{"formula": "θ-Al2O3", "sg": "C2/m", "xc": "PET-OMAD-S+D3(BJ) (machine-learned potential)", "volume [Å3/atom]": 9.3, "experimental value": "volume = 9.37 Å³/atom (diffraction)"}
{"formula": "CrReS6", "sg": "P4/m", "case": "at 5 GPa", "xc": "DFT (PBE)", "volume [Å3/atom]": 18.8}
{"formula": "cadmoselite (cadmium(II) selenide)", "case": "-2% uniaxial strain along [0001]", "xc": "rev-vdW-DF2", "volume [Å3/atom]": 29.6, "experimental value": "unstrained CdSe (P63mc): volume = 28.05 Å³/atom (diffraction)"}
{"formula": "Li2O8SbV3", "sg": "R-3m", "xc": "PBE+U", "volume [Å3/atom]": 11.4}
{"formula": "AsPRb2V", "sg": "Immm", "xc": "DFT (PBEsol)", "volume [Å3/atom]": 27.3}
{"formula": "InTl", "sg": "R-3m", "xc": "PET-MAD-S 1.6 (machine-learned potential)", "volume [Å3/atom]": 28.2}
{"formula": "CrInO3", "sg": "R3c", "case": "+1% biaxial strain in the (11-20) plane", "xc": "DFT (PBE)", "volume [Å3/atom]": 11.4}
{"formula": "ordered Sn0.25Ge0.125Si0.625", "sg": "Cm", "case": "-1% uniaxial strain along [100]", "xc": "GFN1-xTB (tight binding)", "volume [Å3/atom]": 24.2}
{"formula": "Ge4Ni3Pt", "sg": "P4/mmm", "case": "at 5 GPa", "xc": "PET-OMat-S (machine-learned potential)", "volume [Å3/atom]": 13.4}
{"formula": "epsilon-Ti2N", "sg": "P42/mnm", "xc": "DFT (PBE)", "volume [Å3/atom]": 12.4, "experimental value": "volume = 12.37 Å³/atom (diffraction)"}
{"formula": "Ga4TeSeS2", "sg": "P3m1", "case": "+0.8% biaxial strain in the (0001) plane", "xc": "PET-MAD-S 1.6+D3(BJ) (machine-learned potential)", "volume [Å3/atom]": 24.4}
{"formula": "ordered Ge1.5Sn1.5N4", "sg": "P-6", "xc": "DFT (PBE)", "volume [Å3/atom]": 14.7}
{"formula": "AlInN2Zr4", "sg": "P-6m2", "xc": "DFT (PBEsol)", "volume [Å3/atom]": 16.6}
{"formula": "CHf2N", "sg": "C2", "case": "+0.75% biaxial strain in the (001) plane", "xc": "PET-OMAD-S (machine-learned potential)", "volume [Å3/atom]": 11.9}
{"formula": "Pb3S4Zn", "sg": "R-3m", "xc": "DFT (PBE)", "volume [Å3/atom]": 24.2}
{"formula": "Ir2NbO8Ti", "sg": "Cmmm", "case": "at 8 GPa", "xc": "DFT (r2SCAN)", "volume [Å3/atom]": 10.7}
{"formula": "V2CN", "sg": "P4/mmm", "case": "-1.6% biaxial strain in the (110) plane", "xc": "DFT (r2SCAN)", "volume [Å3/atom]": 8.6}
{"formula": "Ag2CrF14Zr2", "sg": "C2", "xc": "PBE+U", "volume [Å3/atom]": 15.6}
{"formula": "6H-carborundum", "sg": "P63mc", "case": "started as P63mc", "xc": "DFT (PBE)", "volume [Å3/atom]": 10.5, "experimental value": "volume = 10.36 Å³/atom (6-layer polytype, diffraction)"}
{"formula": "3C-aluminium nitride", "case": "+2% uniaxial strain along [001]", "xc": "MEAM (force field)", "volume [Å3/atom]": 10.4, "experimental value": "unstrained AlN (P63mc): volume = 10.43 Å³/atom (diffraction)"}
{"formula": "GeMgO2", "sg": "C2/m", "xc": "rev-vdW-DF2", "volume [Å3/atom]": 12.2}
{"formula": "ordered Ta0.5Nb0.5Co3", "sg": "P4/mmm", "xc": "PET-OMAD-S (machine-learned potential)", "volume [Å3/atom]": 11.6}
{"formula": "Co2Fe5Ni3", "sg": "P2/m", "case": "-2% uniaxial strain along [010]", "xc": "MEAM (force field)", "volume [Å3/atom]": 11.4}
{"formula": "Mo4SSe5Te2", "sg": "P3m1", "case": "-0.8% biaxial strain in the (0001) plane", "xc": "PBE+D3(BJ)", "volume [Å3/atom]": 20.1}